Simulation summary

BaMgCu (P4/nmm, #129), fixed BaMgAu cell by sX-LDA → calculated bandgap energy 0.0 eV
Mn₄FeAl₅ (P4/mmm, #123) by DFT-PBEsol → cell parameter a 2.794 Å, lattice constant c 15.89 Å, ρ 5.495 g/cc, mean nearest-neighbour (NN) spacing 2.519 Å
Mg₃Pt₃Al₂ (Immm, #71), fixed Mg₃Pt₃Zn₂ cell by DFT-r2SCAN → mean nearest-neighbour (NN) spacing 2.588 Å, average distance from the Al site to its 12 nearest neighbors 2.740 Å
La2Se2HF (P-6m2) by DFT-PBEsol → lowest optical-branch frequency at the BZ center (negative for an imaginary mode) 87.36 1/cm, average high-frequency dielectric constant 7.424, directionally averaged long-wavelength refractive index 2.725
CaAgAs (P-6m2, #187) by DFT-r2SCAN → longitudinal wave velocity of the polycrystalline aggregate 4.197 km/s, transverse wave speed cT in a polycrystalline solid 2.194 km/s, Debye temperature from elastic constants 256.8 K; vs measured: CaAgAs (P-62m): Debye temperature = 278 K (single crystal, calorimetric, low-temperature Cp/T fit with T^3 and T^5 terms)
Hg2Zn2Se3Te (C2), on the lattice of Cd2Zn2Se3Te by DFT-PBEsol → mean nearest-neighbour (NN) spacing 2.514 Å, average distance from the Hg site to its 4 nearest neighbors 2.690 Å
L12 titanium trialuminide by HSE03 → elastic tensor component C44 80.48 GPa, isotropic Poisson ratio (VRH) 0.227, longitudinal wave velocity of the polycrystalline aggregate 7.896 km/s, transverse wave speed cT in a polycrystalline solid 4.692 km/s, Debye temperature from elastic constants 620.0 K; vs measured: TiAl3 (I4/mmm): Poisson's ratio = 0.16 (single crystal), Debye temperature = 681 K (single crystal, 295 K, from elastic constants, ultrasonic velocities)
MnRh₂SO₈ (P2/m, #10) by DFT-r2SCAN → formation energy from the elements -1.1 eV/atom
MnSi6 (Cmcm), on the lattice of MnAl6 by DFT-PBEsol → mean density of states in a window of roughly ±0.4 eV centred on EF 0.606 states/eV per atom, degree of spin polarisation around EF 3.21 %, maximum local spin moment 1.327 μ_B
RbMg4Sb3 (P4/mmm), -0.5% uniaxial strain along [001] by DFT-HSE06 → cell parameter a 4.716 Å, lattice constant c 11.26 Å, ρ 3.634 g/cc, mean nearest-neighbour (NN) spacing 2.989 Å, minimum first-shell distance around Sb 2.817 Å, maximum first-shell bond length around antimony 2.980 Å
Ru₂CuNiAl₄ (P4mm, #99) by TM → formation energy from the elements -0.6 eV/atom
AgLuTe₂ (R-3m, #166) by rSCAN (remark: doubtful: it includes the strain energy of another functional's geometry) → formation energy from the elements -0.9 eV/atom
Ni₃Pt (P6₃/mmc, #194) by DFT-PBEsol → volume 12 Å3/atom
In₂Ni₃As (R-3m, #166) by HSEsol → mean density of states in a window of roughly ±0.2 eV centred on EF 0.285 states/eV per atom
C₂₀H₁₂As₄S₄ (C2/c, #15) by r2SCAN+D3(BJ)-ATM → harmonic mean of the directional hole effective masses 3.274 m0
Y₂WMoSi₂C (Cm, #8), uniaxial [001] strain of +1% by DFT-r2SCAN → cell parameter a 11.12 Å, lattice parameter b 3.811 Å, lattice constant c 7.203 Å, ρ 7.065 g/cc, mean nearest-neighbour (NN) spacing 2.304 Å, minimum first-shell distance around C 1.996 Å
C₁₈H₈N₄O₂ (C2/m, #12) by DFT-r2SCAN (remark: doubtful) → average electron effective mass 1.46 m0
K₂BaCd₂Se₄ (C2/m, #12) by vdW-DF-cx → calculated minimum direct energy gap 1.391 eV
beta-ZrSi (Cmcm), +2.25% uniaxial strain along [100], other dimensions held by HISS → calculated bandgap energy 0.0 eV; vs measured: unstrained ZrSi (B27, Pnma): band gap = 0 eV (metallic, no gap)
cadmium sulfide (R3m, #160) by PET-OMat-S (machine-learned potential) → volume 26 Å3/atom; vs measured: CdS (F-43m): volume = 24.81 Å³/atom (diffraction)
Y₃MnAl₃Sn₂ (P-62m, #189) by MACE-MPA-0 (machine-learned potential) → formation energy from the elements -0.5 eV/atom
Al₅MoRh₄ (P4/mmm, #123) by DFT (LDA) (remark: doubtful) → volume 13 Å3/atom
In₂Ga₂BAs₅ (C2, #5) by HSE12 → calculated bandgap energy 0.9 eV
WFeRu6 (P4/mmm) by DFT-HSE06 (remark: not the ground state) → mean density of states in a window of roughly ±0.4 eV centred on EF 0.680 states/eV per atom, degree of spin polarisation around EF -17.54 %, maximum local spin moment 3.561 μ_B
C₅H₄Br₂OS₂ (C2/c, #15), P = 2 GPa by rVV10 → lowest optical-branch frequency at the BZ center (negative for an imaginary mode) 46.56 1/cm
Y4CdAuZn2 (Pmm2), +0.75% biaxial strain in the (100) plane by DFT-PBEsol → volume 23 Å3/atom
HfTi₂PdNi₃P₄ (Pm, #6), biaxial ε∥ = -2%, (001) plane by DFT-r2SCAN → volume 14 Å3/atom
FePb₂TaO₆ (I4/m, #87) by DFT-HSE06 (remark: not the ground state) → calculated bandgap energy 2.3 eV
CuAl2-type dimolybdenum boride, uniaxial [001] strain of -0.5% by DFT-r2SCAN → volume 12 Å3/atom; vs measured: unstrained Mo2B (I4/mcm): volume = 12.15 Å³/atom (diffraction)
TiCo5 (F-43m) by SevenNet-l3i5 (machine-learned potential) → volume 12 Å3/atom
rutile vanadium dioxide (P4₂/mnm, #136), ferromagnetic alignment by MS-PBEl → net magnetic moment μ 0.3 Bohr magnetons per atom
Sr₂Pt₄AgSb₃ (P-4m2, #115) by DFT-r2SCAN → cell parameter a 4.659 Å, lattice constant c 10.49 Å, ρ 10.42 g/cc, mean nearest-neighbour (NN) spacing 2.804 Å, minimum first-shell distance around Pt 2.577 Å, maximum first-shell bond length around platinum 2.690 Å